First-principles data

Compound & Symmetry & Case & Theory & Remark & Result & observed \\
\hline
Cu2PdSn & P21/m & (001) in-plane biaxial strain of +0.5% & DFT-r2SCAN & - & largest Pd–ligand distance in the first coordination shell 2.891 Å; out-of-plane strain normal to (001) -0.585 % & - \\
In3AlGa2P6 & P31m & -2% biaxial strain in the (0001) plane & PET-OMat-S (machine-learned potential) & - & strain energy E_s 9.082 meV atom⁻¹; avg. in-plane stress (+ = tension) -3.146 GPa & - \\
Sc2TiN2O2 & P-6m2 & - & MACE-MPA-0 (machine-learned potential) & - & lowest optical-branch frequency at the BZ center (negative for an imaginary mode) -159.2 cm⁻¹ & - \\
BaSrIrO4 & I4mm & - & MACE-MPA-0 (machine-learned potential) & without LO-TO splitting & highest phonon wavenumber at q = 0 (without LO–TO splitting) 555 cm⁻¹ & - \\
Cu3Au-type Ni3In & - & - & DFT-PBEsol & - & average DOS within approximately ±0.2 eV of the Fermi level 1.039 states/eV per atom; average band velocity magnitude at E_F 2.306 10⁵ m/s; near-E_F spin polarization -44.89 %; max. atomic spin moment m_s 0.244 Bohr magnetons & - \\
Pt2Si3 & P63/mmc & +2% uniaxial strain parallel to [1-100] & DFT-PBE & - & V/N 16.3 Å3/atom & - \\
Sn3Si & P-4m2 & +1.6% uniaxial strain parallel to [110] & PBEsol+D3(BJ) & - & V/N 30.5 Å3/atom & - \\
KLaSn2O6 & P4/mmm & (110) in-plane biaxial strain of +2% & PBEsol+SOC & - & effective mass of electrons 0.19 m_0 & - \\
Ti5V2C2N5 & R3m & - & PET-OMAD-S (machine-learned potential) & - & VRH shear modulus G 167.1 GPa; modulus of elasticity (Hill average) 416.9 GPa; C11 491.0 GPa; C12 159.7 GPa; C13 182.4 GPa; C33 446.1 GPa & - \\
GeBi4Te7 & P-3m1 & - & PBE0@PBE & - & calculated band gap 1.13 eV & band gap 0.22 eV (0 K, intrinsic conductivity against temperature) \\
Ga2SeS & - & sheet & PET-OMAD-S (machine-learned potential) & - & lowest optical-branch frequency at the BZ center (negative for an imaginary mode) 55.89 cm⁻¹ & - \\
CaMnPt6Al3 & P63/mmc & - & DFT-PBE & - & length of lattice vector a 8.497 Å; cell parameter along the c axis 5.752 Å & - \\
Fe3PdNi2 & C2/m & (001) biaxial strain, ε_∥ = +2%, ε_⊥ = 0 & WC & - & average DOS within approximately ±0.2 eV of the Fermi level 0.839 states/eV per atom; near-E_F spin polarization -63.37 %; max. atomic spin moment m_s 2.871 Bohr magnetons & - \\
Hf2Si4C5 & R-3m & - & rVV10 & - & crystal density 6.677 g/cc; mean NN distance 2.002 Å; length of lattice vector a 3.140 Å; ⟨d_NN⟩ (Hf site, 3-fold coordination) 2.231 Å & - \\
Ta7W & Im-3m & (001) in-plane biaxial strain of +3% & DFT-PBE & - & V/N 18.3 Å3/atom & - \\
Ta2NbN3 & P-62m & (0001) in-plane biaxial strain of -0.5% & DFT-PBE & - & V/N 10.8 Å3/atom & - \\
Cu2SbBi & P-6m2 & - & DFT-PBE & - & V/N 20.9 Å3/atom & - \\
LaPtSn & F-43m & - & DFT-PBEsol & - & average DOS within approximately ±0.2 eV of the Fermi level 1.846 states/eV per atom; average band velocity magnitude at E_F 1.742 10⁵ m/s & - \\
ZrCoP & Pnma & - & DFT-PBE & - & net magnetization 0.00 μ_B/atom & - \\
In2O3 & P-4m2 & - & AM05+U & - & V/N 14.2 Å3/atom & In2O3 (R-3c): volume 12.61 Å³/atom (diffraction) \\
Ni3Cu3Sn2 & R3m & under 3 GPa pressure & DFT-PBEsol & - & average DOS within approximately ±0.2 eV of the Fermi level 0.439 states/eV per atom & - \\
Li6O2ClBr & P4/mmm & (001) in-plane biaxial strain of +1% & DFT (LDA) & - & strain energy E_s 0.854 meV atom⁻¹; avg. in-plane stress (+ = tension) 1.188 GPa & - \\
PtCuSn2 & P-3m1 & - & DFT-PBE & - & lowest optical-branch frequency at the BZ center (negative for an imaginary mode) 91.53 cm⁻¹ & - \\
LiMgPt4 & P-6 & - & PW91 & - & average DOS within approximately ±0.2 eV of the Fermi level 0.457 states/eV per atom & - \\